KTeOF3 (P42/n): theory against experiment

Volume
- calculated, DFT (r2SCAN): 16.7 Å³/atom
- measured: 16.71 Å³/atom (diffraction)